Task: estimate the GGA-PBE result for a (010)-oriented monoclinic Sc2TiSiO7 surface in Cm (13.0 Å thick film).
Answer: electron affinity 2.5 eV

Q: What does r2SCAN+D3(BJ)-ATM give for 6H-ZnS in P63mc (remark: doubtful: it includes the strain energy of another functional's geometry)?
A: The formation energy is -1.0 eV/atom.
When ZnS (F-43m) is measured, the formation enthalpy is -206.1 kJ/mol.

Task: estimate the LDA result for a (100)-oriented tetragonal TaSiAs surface in P4/nmm (8.8 Å thick film) (remark: doubtful: it includes the strain energy of another functional's geometry).
Answer: surface energy 2.2 J/m2

Task: estimate the r²SCAN result for Hf substituting for Ti (next to 3 S and 3 Se) in Ti3SeS2 in Cm (1 in 18) (remark: doubtful: it includes the strain energy of another functional's geometry).
Answer: substitution energy 0.1 eV

Task: estimate the PBE0@PBE result for WMoSe4 in Cm.
Answer: theoretical band gap 1.9 eV
When Mo0.5W0.5Se2 (monolayer, P63/mmc) is measured, the optical gap is 1.57 eV (monolayer, 300 K, photoluminescence).

Task: estimate the optB88-vdW result for a freestanding sheet of monoclinic TaNbWS6 in Cm (1-layer) (remark: doubtful: it includes the strain energy of another functional's geometry).
Answer: formation energy -1.1 eV/atom

Q: What does rev-vdW-DF2 give for Ge2SeTe in P21/m?
A: The formation energy is -0.2 eV/atom.

Q: What does PBEsol+D3 give for a (100)-oriented orthorhombic BaS2 surface in Cmmm (4.3 Å thick film)?
A: The electron affinity is 2.3 eV.

Task: estimate the r²SCAN result for rhombohedral SnMgTiTe4 in R3m.
Answer: net magnetic moment 0.0 μB/atom

Q: What does HSEsol give for scheelite-type NaO4I in I4_1/a?
A: The theoretical band gap is 3.8 eV.

Q: What does LDA give for Y at the Hf position (Y_Hf) in rhombohedral HfSiC2 in R3m (ε_biaxial = +2.25%, strain plane (0001) in the ordered-cell basis, doping level 1/7) (remark: doubtful: it includes the strain energy of another functional's geometry)?
A: The substitution energy is 1.8 eV.

Q: What does HSEsol give for a (110)-oriented rock-salt BaTe surface (4.9 Å thick film)?
A: The theoretical band gap is 3.1 eV.

Task: estimate the PBE+D3(BJ) result for a freestanding sheet of tetragonal SnCuO2 in P4mm (1-layer).
Answer: cleavage energy 0.4 J/m2

Q: What does GGA-PBEsol give for Sn at the P position (Sn_P) in orthorhombic Ga3PAs2 in Imm2 (sublattice concentration 1/5)?
A: The lattice constant a is 3.992 Å, the lattice constant b is 11.87 Å, the lattice constant c is 5.649 Å, the mean distance from the doped site to its 4 nearest neighbours is 2.566 Å and the change in volume per atom is 2.448 %.

Task: estimate the PBE0@PBE result for a (110)-oriented cubic BN surface in F-43m (6.4 Å thick film).
Answer: theoretical smallest direct gap 4.792 eV
In experiments on BN (hexagonal layered, P63/mmc), the smallest direct gap is 6.36 eV (film, 300 K, photocurrent excitation spectroscopy).

Q: What does GGA-PBE give for the (111) surface of Ag3Zn in Pm-3m (6.9 Å film) (remark: doubtful)?
A: The density of states within about 0.2 eV of the Fermi level is 0.339 states/eV per atom.

Q: What does r²SCAN give for W at the Nb position (W_Nb) (site 3 of 3) in orthorhombic NbMo in Cmm2 (x_W = 16.7%)?
A: The density of states within about 0.4 eV of the Fermi level is 0.629 states/eV per atom.

Q: What does r2SCAN+rVV10 give for orthorhombic Hf3Nb2C2N3 in Imm2?
A: The density of states within about 0.4 eV of the Fermi level is 0.363 states/eV per atom.

Q: What does GGA-PBEsol give for Sb at the Pd position (Sb_Pd) in tetragonal K2PdCl4 in P4/mmm (sublattice concentration 1/4)?
A: The lattice constant a is 7.105 Å, the lattice constant c is 4.027 Å, the mean distance from the doped site to its 4 nearest neighbours is 2.632 Å and the change in volume per atom is 1.776 %.

Task: estimate the GGA-PBEsol result for tetragonal MgZn4O5 in I4/mmm.
Answer: volume 10 Å³/atom

Q: What does GGA-PBEsol give for C substituting for N (next to 3 Al and 1 Ga) in Ga3AlN2P2 in P3m1 (1 in 8) (remark: doubtful)?
A: The net spin moment of the cell is 0.153 μB and the largest spin moment on one atom is 0.022 μB.

Task: estimate the r²SCAN result for a (11-20)-oriented rhombohedral MgZnTe2 surface in R3m (8.8 Å thick film).
Answer: ionization energy 5.8 eV

Task: estimate the PET-MAD-S 1.6+D3(BJ) (machine-learned potential) result for NbAs in I41md.
Answer: volume 17 Å³/atom
In the lab, it shows a volume of 17.39 Å³/atom (diffraction).

Q: What does GGA-PBE give for the (110) surface of MgCdS2 in P4/mmm (10.6 Å film)?
A: The electron affinity is 4.4 eV.